Within DFT (PBEsol), Y₂Pt₃PdAl₂ (P3m1, trigonal) is found to have a density of states within about 0.2 eV of the Fermi energy of 0.517 states/eV per atom. Within DFT (PBEsol), AuSn (Pm-3m) is found to have a D_calc of 12.38 g/cc, a ⟨d_NN⟩ of 3.018 Å, a lattice parameter a of 3.485 Å and a minimum nearest-neighbour distance for Au of 3.018 Å. In the lab, AuSn (δ, P63/mmc) shows a density of 11700 kg/m³. SiCl4 (I-43m) was studied in DFT-LDA, where its electron effective mass m* equals 3.96 mₑ. Within r2SCAN meta-GGA, Pd₃Ni₃GeSi₅ (P4mm, tetragonal) (-2.4% axial strain in the [110] direction) is found to have a lattice parameter a of 3.237 Å, a cell length c of 14.79 Å, a D_calc of 7.593 g/cc, a ⟨d_NN⟩ of 2.361 Å, a minimum distance from Ni to its nearest neighbors of 2.282 Å and a longest Ni bond length in the first coordination shell of 2.857 Å. Bi5As4Te (Immm) (at 1 GPa) was studied in r2SCAN meta-GGA, where its cell volume per atom equals 28 Å³ per atom. TaW2Mo5 (P4/mmm) was studied in MS1, where its cell volume per atom equals 16 Å³ per atom. Within r²SCAN+SOC, alpha-Sr2VO4 (I4/mmm) is found to have a density of states within about 0.2 eV of the Fermi energy of 0.283 states/eV per atom, a largest local magnetic moment (spin contribution) of 0.995 Bohr magnetons and a largest single-atom μ_orb (magnitude) of 0.025 Bohr magnetons. Within HSE06@PBE, Ta₂O₅ (Pbam, orthorhombic) (+1% axial strain in the [100] direction) is found to have a theoretical minimum direct band gap of 4.847 eV. Experimentally, unstrained Ta2O5 (Amm2) has a band gap of 4.0 eV (powder, diffuse reflectance). Fe₃Co₂Pd (P-3m1, trigonal) was studied in DFT (PBEsol), where its ΔE_f equals 0.1 eV/atom. Within HSE06 hybrid DFT, Ti₅CuNi₂ (P4₂/mmc, tetragonal) is found to have a theoretical electronic band gap of 0.0 eV. kesterite-type Cu₂ZnSnS₄ (under 16 GPa) was studied in HSE06 hybrid DFT, where its lattice parameter a equals 5.161 Å, its cell length c equals 10.37 Å, its D_calc equals 5.281 g/cc, its ⟨d_NN⟩ equals 2.217 Å, its minimum distance from S to its nearest neighbors equals 2.195 Å and its longest S bond length in the first coordination shell equals 2.337 Å. In experiments on Cu2ZnSnS4 (I-4) at ambient pressure, the density is 4.404 g/cm³ (single crystal). In experiments on Cu2ZnSnS4 (kesterite, I-4) at ambient pressure, a = 5.427, c = 10.854 Å. Pt₄CoCuAl₆ (I4/mmm, tetragonal) ((001) biaxial strain, ε = +1%) was studied in r2SCAN meta-GGA, where its lattice parameter a equals 4.353 Å, its cell length c equals 17.39 Å, its D_calc equals 10.73 g/cc, its ⟨d_NN⟩ equals 2.582 Å, its minimum distance from Al to its nearest neighbors equals 2.559 Å and its (001) out-of-plane strain equals -1.356 %. Within MACE-MPA-0 (machine-learned potential), UAsTe (P4/nmm, tetragonal) ((001) biaxial strain, ε = +4.5%) is found to have a lowest zone-centre optic mode frequency (negative when imaginary) of 53.07 1/cm. Nb₃SnS₅Se₃ (P3m1, trigonal) (under 2 GPa) was studied in vdW-DF2, where its density of states within about 0.4 eV of the Fermi energy equals 0.518 states/eV per atom. Within GFN1-xTB (tight binding), SiGe₃ (P3m1, trigonal) is found to have a cell volume per atom of 24 Å³ per atom. FeMn5 (P4/mmm) (on the lattice of FeNi5) was studied in DFT (PBEsol) (remark: doubtful), where its magnetic moment equals 0.1 μB/atom. Within SevenNet-l3i5 (machine-learned potential), alpha-Ta₂C (sheared by +2.25% between the [1-100] and [0001] axes) is found to have an energy relative to the unstrained structure of 1.956 meV atom⁻¹ and a shear stress of 1.954 GPa. LiHg2InS4 (Pmn21) was studied in r²SCANh+SOC, where its theoretical electronic band gap equals 1.8 eV. HfOS (P213) (+1.5% uniaxial strain along [001]) was studied in HSE06@PBE, where its theoretical minimum direct band gap equals 4.854 eV. Within DFT-LDA, CN₆O (Pnma, orthorhombic) ((001) biaxial strain, ε = +2.25%) (remark: doubtful: the differences between the cells may be largely numerical noise or rounding) is found to have an electron effective mass m* of 3.28 mₑ. Within DFT (PBEsol), Rb₂PdHg₂Cl₈ (C2/m, monoclinic) (remark: doubtful) is found to have an electron effective mass m* of 1.58 mₑ. C₄H₁₆Cl₄FeN₂ (P2₁/c, monoclinic) (under 1.5 GPa) was studied in DFT-LDA, where its magnetic moment equals 0.1 μB/atom. Within r2SCAN meta-GGA, YRhZn4 (F-43m) is found to have a ΔE_f of -0.5 eV/atom. Within DFT-LDA, Cs₂ZnSi (Cmcm, orthorhombic) (remark: doubtful: it includes the strain energy of another functional's geometry) is found to have a ΔE_f of 0.0 eV/atom.